Computed values

tetragonal zirconium titanate (space group P-4m2, #115), at 10 GPa by PET-OMat-S (machine-learned potential) (remark: without LO-TO splitting) => highest zone-center phonon frequency 690 cm⁻¹ [measured: ZrTiO4 (zirconium titanate, Zr/Ti disordered, Pbcn) at ambient pressure: highest zone-centre phonon 790 cm⁻¹ (powder, Raman spectroscopy)]
tetragonal Al4 As2 N1 P1 (space group P-42m, #111) by PET-OMat-S (machine-learned potential) (remark: without LO-TO splitting) => highest zone-center phonon frequency 476 cm⁻¹
tetragonal As1 Ga1 In1 P1 (space group P-4m2, #115), -0.75% equibiaxial strain in (001) by PET-MAD-S 1.6 (machine-learned potential) (remark: without LO-TO splitting) => highest zone-center phonon frequency 345 cm⁻¹
trigonal mercuric telluride (space group P3_221, #154), +1.5% equibiaxial strain in (0001) by r2SCAN (remark: without LO-TO splitting) => highest zone-center phonon frequency 179 cm⁻¹ [measured: HgTe (zinc blende, F-43m): highest zone-centre phonon 116 cm⁻¹ (film, 1.5 K, resonant Raman scattering)]
rhombohedral Al1 N7 Sc3 Y3 (space group R3m, #160) by PET-OMat-S (machine-learned potential) (remark: without LO-TO splitting) => highest zone-center phonon frequency 615 cm⁻¹
orthorhombic Al5 As6 Ga1 (space group Pmm2, #25) by PBEsol (remark: without LO-TO splitting) => highest zone-center phonon frequency 378 cm⁻¹
AlB2-type hafnium diboride by PBE (remark: without LO-TO splitting) => highest zone-center phonon frequency 805 cm⁻¹
1T-hafnium diselenide, -1.5% equibiaxial strain in (0001) by CHGNet 0.3.0+D3(BJ) (machine-learned potential) (remark: without LO-TO splitting) => highest zone-center phonon frequency 207 cm⁻¹
Mg2ZnO3 (space group C2/m), -2% biaxial strain in the (001) plane by PBEsol (remark: without LO-TO splitting) => highest zone-center phonon frequency 597 cm⁻¹
NiAs-type magnesium sulphide (space group P6_3/mmc, #194) by PBEsol (remark: without LO-TO splitting) => highest zone-center phonon frequency 411 cm⁻¹ [measured: MgS (Fm-3m): highest zone-centre phonon 240 cm⁻¹ (infrared spectroscopy)]
CoRu (space group P4/mmm) by PBEsol (remark: without LO-TO splitting) => highest zone-center phonon frequency 216 cm⁻¹
orthorhombic Au2 K1 Li1 S2 (space group Amm2, #38), +1.6% equibiaxial strain in (001) by PBE (remark: without LO-TO splitting) => highest zone-center phonon frequency 320 cm⁻¹
rhombohedral K6 Nb1 Se8 V1 (space group R3, #146) by PET-MAD-S 1.6 (machine-learned potential) (remark: without LO-TO splitting) => highest zone-center phonon frequency 381 cm⁻¹
hexagonal Ga2 La1 (space group P6/mmm, #191), using the LaCu2 cell parameters by PBE (remark: without LO-TO splitting) => highest zone-center phonon frequency 254 cm⁻¹
ScN (space group Fm-3m), on the lattice of InN by PBE (remark: without LO-TO splitting) => highest zone-center phonon frequency 145 cm⁻¹ [measured: ScN (Fm-3m): highest zone-centre phonon 340.7 cm⁻¹ (film, spectroscopic ellipsometry)]
cubic tungsten(VI) oxide, +1.2% strain applied along the [111] axis by PBE (remark: without LO-TO splitting) => highest zone-center phonon frequency 560 cm⁻¹